First-principles data

compound & symmetry & system & method & remark & result & experiment \\
\hline
FeNiZnPb & P4mm, No. 99 & - & PET-OMat-S (machine-learned potential) & without LO-TO splitting & highest optical phonon frequency at Γ 200 cm⁻¹ & - \\
NiSi2 & Fm-3m, No. 225 & +1.5% biaxial strain parallel to (111) & vdW-DF-C09 & - & volume per atom 13.6 Å^3/atom & unstrained NiSi2 (Fm-3m): volume 13.17 Å³/atom (diffraction) \\